{"compound": "IrZnIn2", "space_group": "P63/mmc", "method": "HSEsol", "average volume per atom [Å^3/atom]": 17.9}
{"compound": "gamma-TeO2", "system": "under uniaxial strain of -3.6% in the [100] direction", "method": "DFT-PBEsol", "average volume per atom [Å^3/atom]": 14.7, "lab value": "unstrained TeO2 (P212121): volume = 15.23 Å³/atom (diffraction)"}
{"compound": "trigonal Ti2SSe2Te", "space_group": "P3m1", "method": "DFT (LDA)", "average volume per atom [Å^3/atom]": 20.6}
{"compound": "rhombohedral Au4LiY", "space_group": "R3m", "method": "PET-MAD-S 1.6 (machine-learned potential)", "average volume per atom [Å^3/atom]": 18.4}
{"compound": "cubic Bi7In8P", "space_group": "F-43m", "method": "DFT-PBEsol", "average volume per atom [Å^3/atom]": 36.2}
{"compound": "trigonal Al3InN2As2", "space_group": "P3m1", "system": "under biaxial strain of +0.5% in the (11-20) plane", "method": "DFT-r2SCAN", "average volume per atom [Å^3/atom]": 17.6}
{"compound": "orthorhombic SnSi5", "space_group": "Imm2", "method": "PET-OMAD-S (machine-learned potential)", "average volume per atom [Å^3/atom]": 22.0}
{"compound": "cubic CdSe", "space_group": "F-43m", "system": "under uniaxial strain of -1.5% in the [111] direction", "method": "DFT-r2SCAN", "average volume per atom [Å^3/atom]": 28.7, "lab value": "unstrained CdSe (P63mc): volume = 28.05 Å³/atom (diffraction)"}
{"compound": "K2CaBr4", "space_group": "C2/m", "method": "SevenNet-l3i5+D3(BJ) (machine-learned potential)", "average volume per atom [Å^3/atom]": 32.5}
{"compound": "stannite CdCu2SiTe4", "space_group": "I-42m", "system": "under uniaxial strain of -1% in the [100] direction", "method": "DFT-r2SCAN", "average volume per atom [Å^3/atom]": 27.9}
{"compound": "CdAl4P4Te", "space_group": "R3m", "system": "+2% uniaxial strain along [11-20]", "method": "HISS", "average volume per atom [Å^3/atom]": 22.7}
{"compound": "cubic AlMn", "space_group": "Pm-3m", "method": "DFT-PBEsol", "average volume per atom [Å^3/atom]": 12.4}